DFT results

* Sr3BO3P in P63/mmc, #194: an estimate of Ce³⁺'s light (PBEsol ΔSCF and a learned potential's force constants, scaled to measurement) estimated Ce³⁺ 5d→4f emission energy 2.68 eV
* WV15P64 in C2, #5: DFT-r2SCAN rigidity modulus 66 GPa, modulus of elasticity in tension 158 GPa
* CdAg2SiTe4 in I-4, #82: HSE06+D3 theoretical smallest valence-to-conduction band separation at the same k-point 1.64 eV, ρ 6.00 g/cm³, ΔE vs. competing phases 11 meV atom⁻¹
* Te5O4F22 in I41/a, #88: DFT-HSE06 theoretical smallest valence-to-conduction band separation at the same k-point 5.42 eV
* InCdAsTe(01-12) surface in R3m, #160: DFT-r2SCAN surface energy per unit area 0.53 J/m2
* Ag2CdSnSe2S2 in C2, Ru on Sn's site: r2SCAN+rVV10, against HSE06's band edges defect donor level below the conduction band edge 0.43 eV, deepest defect energy level (above the VBM or below the CBM, whichever is closer) 0.43 eV, defect emission peak energy 0.47 eV, classical energy barrier to non-radiative capture at the defect 0.46 eV
* Ca3(BO3)2 in R-3c, (0001) surface: the study of adsorption in HSE06+D4 (starting from r2SCAN's structures) CO adsorption energy (HSE06+D4) -0.35 eV, H2O adsorption energy (HSE06+D4) -0.83 eV, E_ads(CO) − E_ads(H2O) (HSE06+D4) 0.48 eV
* PtMg2Ca(010) surface in Cmcm, #63: DFT-r2SCAN surface energy per unit area 0.66 J/m2